Calculated properties

Within HSE06, Ba₂C₂S (P4/nmm, tetragonal) is found to have a calculated least direct gap of 2.94 eV.
Mn₂(OH)₃I (P2₁/m, monoclinic) was studied in r²SCAN+U+V, where its mean U by linear response in r2SCAN equals 5.19 eV and its mean V to the ligands by linear response in r2SCAN equals 0.40 eV.
Pd₃S₄Cl₂ (P1̄, triclinic) was studied in rev-vdW-DF2, where its energy of formation equals -0.39 eV/atom.
copper manganese arsenide (P6̄2m, hexagonal) was studied in PBE, where its energy of formation equals -0.01 eV/atom.
LiFeO(AsO4) (P2/c) was studied in r²SCAN+U, where its calculated least direct gap equals 0.92 eV.
trilithium tantalate (Pmn2₁, orthorhombic) was studied in an optimally tuned hybrid with spin-orbit coupling, where its calculated band gap equals 8.35 eV. Experiment gives Li3TaO4 (alloy, Fm-3m) a band gap of 4.65 eV.
Within r²SCAN+rVV10, CaFeB (P4/nmm) is found to have a volume of 17.6 Å³/atom.
β-TiCu₃ was studied in r2SCAN (remark: metallic, and in good metals electrons carry most of the heat), where its Debye mean of the sound speeds equals 3.02 km/s, its highest sound speed in any direction equals 6.10 km/s, its lowest sound speed in any direction equals 2.23 km/s, its acoustic impedance of a polycrystal equals 43.1 MRayl and its least lattice thermal conductivity at 300 K by Cahill's model equals 0.98 W/(m K).